B2 RuAl (Pm-3m), at 2 GPa / r²SCAN / volume: 13.2 A^3/atom; vs measured: RuAl (Pm-3m) at ambient pressure: volume 13.39 Å³/atom (diffraction)
Co4GeP8 (I41/a) / GGA-PBE / enthalpy of formation: -0.20 eV atom⁻¹